Calculated properties

monoclinic intermetallic HfTiZr8In2 [C2/m, monoclinic] by r2SCAN+SOC => V/N 22.2 A^3/atom
MgCu5 [R32], neutral N interstitial, 24-atom cell, Mg-rich by PBEsol => formation enthalpy 1.04 eV
BeOsSi [I4mm] by r2SCAN => electron effective mass 0.52 m_0
Ni3Cu5In4 [P-3m1] by r2SCAN+rVV10 => V/N 14.0 A^3/atom
monoclinic ZnCa2NAs [P21/m, monoclinic], (010) face, 7.6 Å film by r2SCAN => calculated smallest direct gap 1.411 eV
hexagonal SrHOI [P63mc, hexagonal] by r2SCAN+D4 => V/N 22.5 A^3/atom
Au5AgSb [P4/mmm], neutral Au vacancy (10-fold site), 28-atom cell, from the pure elements by PBEsol => formation enthalpy 0.54 eV
orthorhombic Ti4Zr2NbHfAs4 [Amm2, orthorhombic] by PET-MAD-S 1.6 (machine-learned potential) => polycrystalline transverse sound velocity 2.814 km/s, Debye temperature from elastic constants 361.9 K
TlAsF6 [R-3] by PET-MAD-S 1.6 (machine-learned potential) => ΔHf -2.36 eV/atom
NbS2Br2, Te substituting for Br in a sheet, 1 in 12 by sX-LDA => calculated HOMO-LUMO energy gap ΔEHL 1.083 eV, net spin magnetic moment per cell 1 μ_B, max. atomic spin moment ms 0.641 μ_B
hafnium niobium germanide (HfNb2Ge), thin film exposing the (001) face, about 8 Å thick (on the ordered crystal's own axes) by PBEsol => calculated bandgap energy 0.00 eV
hexagonal intermetallic LaAg3Zn2 [P63/mmc, hexagonal] by vdW-DF-C09 => average DOS within approximately ±0.4 eV of the Fermi level 0.494 states/eV per atom
ZrTiSi [P4/nmm], neutral N interstitial, 24-atom cell, from the pure elements by SevenNet-l3i5 (machine-learned potential) => formation enthalpy -2.76 eV
α-As2Te3 [C2/m] by rMS-RPBEl => calculated widest gap in the density of states around EF 0.438 eV, calculated HOMO-LUMO energy gap ΔEHL 0.438 eV [expt.: band gap = 1.0 eV (298 K)]
Y4Ge2N [I4/mmm], Si substituting for Ge, 1 in 10 by LDA => average DOS within approximately ±0.4 eV of the Fermi level 0.599 states/eV per atom
MgZrO3 [R-3], (11-20) surface, 5.3 Å film by OFR2 => E_vac − E_CBM 2.48 eV
RaS2 [C2/c], (010) surface, 4.8 Å film by r2SCAN => E_vac − E_CBM 2.91 eV
rhombohedral intermetallic Hf2Ti3Rh [R-3m, rhombohedral] by r2SCAN+SOC => average DOS within approximately ±0.4 eV of the Fermi level 1.191 states/eV per atom
La2FeZnC [P4/mmm], Cd substituting for Zn, 1 in 6 by MGGAC => spin polarization ratio near the Fermi energy 0.89 %, net spin magnetic moment per cell 8.822 μ_B, max. atomic spin moment ms 2.375 μ_B
monoclinic magnesium cadmium mercury telluride (MgCd2HgTe4) [Pm, monoclinic], Ag incorporated on the Mg sublattice (Ag_Mg), 1 in 4 by r2SCAN => lattice parameter along the a axis 7.986 Å, length of lattice vector b 4.617 Å, unit-cell edge length c 7.994 Å, ⟨d⟩ from the doped site to its 4 NNs 2.778 Å, atomic volume change ΔΩ/Ω0 -0.556 %
Zr3Ta5C8 [C2/m], neutral Ta vacancy (site 1 of 3), 48-atom cell by PBEsol => average DOS within approximately ±0.4 eV of the Fermi level 0.268 states/eV per atom
PbSe [P63/mmc], (10-10) surface, 14.6 Å film by LDA (remark: doubtful: the gap is so narrow that the bands may be crossed or inverted) => calculated smallest direct gap 0.106 eV [expt.: bulk PbSe (rocksalt, Fm-3m): smallest direct gap = 0.29 eV (300 K)]
Li5PbNb2O8 [P2], far pair by PBEsol+DMFT => largest screened d-shell local moment in the paramagnetic phase 0.359 μ_B, max. instantaneous d moment 1.447 μ_B
tetragonal manganese copper sulfide (MnCu4S5) [I-4, tetragonal], (100) face, 16.2 Å film by HSE06 => magnetic moment 0.10 μ_B/atom
orthorhombic intermetallic TaNb2 [Cmmm, orthorhombic], (010) face, 20.8 Å film by PBEsol => average DOS within approximately ±0.2 eV of the Fermi level 1.418 states/eV per atom
trigonal intermetallic HfPd3Ga2 [P-3m1, trigonal], neutral vacancy on the Pd sublattice (V_Pd) (next to 7 Ga, 1 Hf and 6 Pd), 36-atom cell, from the pure elements by r2SCAN => formation enthalpy 1.29 eV
monoclinic Cd8Te3Se4S [Cm, monoclinic] by r2SCAN => directionally averaged hole effective mass (harmonic mean) 0.269 m_0, energy of mixing ΔE_mix (reference states: Cd2SeS and Cd2TeSe, both in space group Pmc21) 11.19 meV atom⁻¹
CrRu2Co [P4/mmm], neutral B interstitial, 32-atom cell, from the pure elements by r2SCAN (remark: doubtful) => formation enthalpy 0.36 eV
tetragonal LiAlSe2 (lithium aluminum selenide) [I-42d, tetragonal] by PBEsol => calculated bandgap energy 2.90 eV [expt.: LiAlSe2 (Pna21): band gap = 3.6 eV (powder, optical band gap)]
GaAlBi2 [R3m], (11-20) surface, 6.7 Å film by HISS (remark: doubtful) => calculated bandgap energy 0.33 eV
rhombohedral RbCsI2Cl12 [R-3m, rhombohedral] by PBEsol => ΔHf -0.75 eV/atom
monoclinic intermetallic Ba4Sn2Bi5 [P2/m, monoclinic] by r2SCAN => V/N 38.3 A^3/atom